Ce2MgGe2 (P4/mbm): theory against experiment

Volume
- measured: 24.92 Å³/atom (diffraction)
- calculated, r²SCAN: 24.89 Å³/atom